Computed values

compound, space group, measured, theory, "mean atomic volume at T = 300 K (r²SCAN, lattice vibrations included) [Å3/atom]"
LaB2C2, P4/mbm, volume 11.55 Å³/atom (diffraction), "r2SCAN, at 300 K with vibrations", 11.74
ZnFe4B4, Immm, -, "r2SCAN, at 300 K with vibrations", 8.82
BaSr, Pm-3m, -, "r2SCAN, at 300 K with vibrations", 61.95
Ti2BN, Cmcm, -, "r2SCAN, at 300 K with vibrations", 10.19